Computed values

## D019 SnFe3 (#194), +5.4% [11-20]/[0001] shear strain
DFT-r2SCAN results
remark: without LO-TO splitting
highest-frequency Γ mode without LO–TO splitting: 272 cm^-1

## ZnCo4Ti3 (#166)
DFT-r2SCAN results
remark: without LO-TO splitting
highest-frequency Γ mode without LO–TO splitting: 301 cm^-1

## Al2Se5 (I4/m), +1% biaxial strain in the (001) plane, other dimensions held
DFT-PBEsol results
remark: without LO-TO splitting
highest-frequency Γ mode without LO–TO splitting: 400 cm^-1

## monoclinic lanthanum orthoniobate, ε_[001] = -0.8%, uniaxial
DFT-r2SCAN results
remark: without LO-TO splitting
highest-frequency Γ mode without LO–TO splitting: 802 cm^-1
experimental value: unstrained LaNbO4 (monoclinic fergusonite, C2/c): highest zone-centre phonon = 803.4 cm⁻¹ (powder, 300 K, Raman spectroscopy)

## Ba4S3Se (#221)
DFT-PBEsol results
remark: without LO-TO splitting
highest-frequency Γ mode without LO–TO splitting: 160 cm^-1

## ZnAuCuGeS4 (#82)
PET-MAD-S 1.6 (machine-learned potential) results
remark: without LO-TO splitting
highest-frequency Γ mode without LO–TO splitting: 344 cm^-1

## In3Ni2IrMg3 (#189)
MACE-MPA-0 (machine-learned potential) results
remark: without LO-TO splitting
highest-frequency Γ mode without LO–TO splitting: 288 cm^-1

## Zn2Cd3S4Se (#160)
DFT-HSE06 results
remark: without LO-TO splitting
highest-frequency Γ mode without LO–TO splitting: 330 cm^-1

## LaCaNaBr6 (#143)
PET-MAD-S 1.6 (machine-learned potential) results
remark: without LO-TO splitting
highest-frequency Γ mode without LO–TO splitting: 155 cm^-1

## Sc2AgF8 (C2/m)
DFT-HSE06 results
remark: without LO-TO splitting
highest-frequency Γ mode without LO–TO splitting: 532 cm^-1

## Z phase (CrTaN), under biaxial strain of +0.5% in the (100) plane
DFT-PBEsol results
remark: without LO-TO splitting
highest-frequency Γ mode without LO–TO splitting: 589 cm^-1

## Eu2BiSb2 (Immm)
DFT-PBEsol results
remark: without LO-TO splitting
highest-frequency Γ mode without LO–TO splitting: 137 cm^-1

## GaSiO3 (#162)
SevenNet-0 (machine-learned potential) results
remark: without LO-TO splitting
highest-frequency Γ mode without LO–TO splitting: 789 cm^-1

## YC3O6H3 (R3m)
DFT-PBEsol results
remark: without LO-TO splitting
highest-frequency Γ mode without LO–TO splitting: 2941 cm^-1

## Mn3CrMo2 (#166), ε_biax = +1% in the (0001) plane, all other strains zero
DFT-HSE06 results
remark: without LO-TO splitting
highest-frequency Γ mode without LO–TO splitting: 316 cm^-1

## CdO (Fm-3m), -2.4% uniaxial strain along [001]
DFT-r2SCAN results
remark: without LO-TO splitting
highest-frequency Γ mode without LO–TO splitting: 332 cm^-1
experimental value: unstrained CdO (rocksalt, Fm-3m): highest zone-centre phonon = 262 cm⁻¹ (infrared measurements)

## GeSe (Cmcm), on the lattice of GeTe
r²SCAN+rVV10 results
remark: without LO-TO splitting
highest-frequency Γ mode without LO–TO splitting: 286 cm^-1
experimental value: unstrained GeSe (gamma, hexagonal layered, P63mc): highest zone-centre phonon = 269 cm⁻¹ (Raman spectroscopy)

## 2H-carborundum, +1.5% [1-100]/[11-20] shear strain
DFT-r2SCAN results
remark: without LO-TO splitting
highest-frequency Γ mode without LO–TO splitting: 847 cm^-1
experimental value: unstrained SiC (3-layer polytype, F-43m): highest zone-centre phonon = 795 cm⁻¹ (Raman)

## AlGaNP (#160), at a pressure of 6 GPa
DFT-r2SCAN results
remark: without LO-TO splitting
highest-frequency Γ mode without LO–TO splitting: 716 cm^-1

## Al5GaNAs5 (#156)
GFN1-xTB (tight binding) results
remark: without LO-TO splitting
highest-frequency Γ mode without LO–TO splitting: 564 cm^-1

## NiZrHfS4 (#8), under biaxial strain of +1% in the (001) plane
PET-OMat-S+D3(BJ) (machine-learned potential) results
remark: without LO-TO splitting
highest-frequency Γ mode without LO–TO splitting: 390 cm^-1

## Mg2SeTe (#156)
DFT-r2SCAN results
remark: without LO-TO splitting
highest-frequency Γ mode without LO–TO splitting: 295 cm^-1

## TaMo2 (Cmcm)
HISS results
remark: without LO-TO splitting
highest-frequency Γ mode without LO–TO splitting: 270 cm^-1

## Al2GaBSb4 (#156)
DFT-PBEsol results
remark: without LO-TO splitting
highest-frequency Γ mode without LO–TO splitting: 527 cm^-1